Computed values

At the GGA-PBEsol level, the (10-10) surface of 1T-NiTe2 in P-3m1 (13.3 Å film) shows a computed bandgap of 0.00 eV. In the lab, bulk NiTe2 (P-3m1) shows a band gap of 0 eV (a metal, no gap).